{"formula": "BeBrCl", "sg": "#46", "case": "uniaxial strain ε = +1% along [001]", "xc": "PBE+D3(BJ)", "V/N [Å³/atom]": 24.5}
{"formula": "SiS2-type beryllium chloride", "case": "-2% biaxial strain parallel to (100)", "xc": "rVV10", "V/N [Å³/atom]": 21.1, "measured": "unstrained BeCl2 (Ibam): volume = 22.58 Å³/atom (diffraction)"}
{"formula": "Ni2HfCaC2", "sg": "#115", "case": "-1% biaxial strain parallel to (001)", "xc": "PET-OMat-S (machine-learned potential)", "V/N [Å³/atom]": 14.3}
{"formula": "In5Sc3N8", "sg": "Cmm2", "case": "+0.75% biaxial strain in the (010) plane", "xc": "CHGNet 0.3.0+D3(BJ) (machine-learned potential)", "V/N [Å³/atom]": 15.3}
{"formula": "NbTaAlYO8", "sg": "#3", "case": "uniaxial strain ε = -1% along [010]", "xc": "PBEsol", "V/N [Å³/atom]": 11.3}
{"formula": "AlAuO2", "sg": "#156", "xc": "MACE-MPA-0 (machine-learned potential)", "V/N [Å³/atom]": 13.6}
{"formula": "Na2PO8Cl", "sg": "#143", "xc": "MACE-MPA-0 (machine-learned potential)", "V/N [Å³/atom]": 24.9}
{"formula": "GaSr3N3", "sg": "#176", "xc": "PBEsol", "V/N [Å³/atom]": 18.8, "measured": "volume = 19.25 Å³/atom (235 K, diffraction)"}
{"formula": "GaY4Sb", "sg": "#166", "xc": "LDA", "V/N [Å³/atom]": 27.5}
{"formula": "silver plumbite", "sg": "#15", "case": "-1.5% biaxial strain parallel to (001)", "xc": "CHGNet 0.3.0 (machine-learned potential)", "V/N [Å³/atom]": 18.3, "measured": "unstrained Ag2PbO2 (C2/c): volume = 17.34 Å³/atom (diffraction)"}
{"formula": "CuAu-ordered AlGaAs2", "case": "-1.5% biaxial strain parallel to (001)", "xc": "GFN1-xTB (tight binding)", "V/N [Å³/atom]": 22.5}
{"formula": "HgCdSSe", "sg": "P3m1", "xc": "PBEsol", "V/N [Å³/atom]": 26.9}